{"formula": "alpha-Bi2SeO5", "experiment": "volume 15.91 Å³/atom (293 K, diffraction)", "xc": "PET-OMat-S+D3(BJ) (machine-learned potential)", "volume [Å^3/atom]": 16.1}
{"formula": "Cs2TlCrF6", "sg": "Fm-3m, No. 225", "xc": "PBEsol", "volume [Å^3/atom]": 18.9}
{"formula": "FeGeAl", "sg": "I4mm, No. 107", "xc": "LDA", "volume [Å^3/atom]": 12.5}
{"formula": "HfFe6Ge4Si2", "sg": "P6/mmm, No. 191", "xc": "HSE06", "remark": "doubtful: this method may have relaxed the cell to another structure than the given one", "volume [Å^3/atom]": 14.1}